First-principles data

vdW-DF-cx run on calcite-type scandium borate, [0001]–[1-100] shear strain: +3.6% finished: theoretical band gap = 4.23 eV
DFT (PBE) run on orthorhombic tantala (Ta2O5) (space group Pmm2, orthorhombic), [100] axis strained by -1.5%, remaining dimensions unchanged finished: theoretical min. direct gap = 2.726 eV [measured: unstrained Ta2O5 (Amm2): band gap = 4.0 eV (powder, diffuse reflectance)]
DFT (PBE) run on zinc telluride (ZnTe) finished: theoretical min. direct gap = 1.072 eV [measured: band gap = 2.3 eV (bulk)]
DFT (PBEsol) run on hexagonal CaAlGe (space group P-6m2, hexagonal) (remark: without LO-TO splitting) finished: highest optical phonon frequency at Γ = 375 cm^-1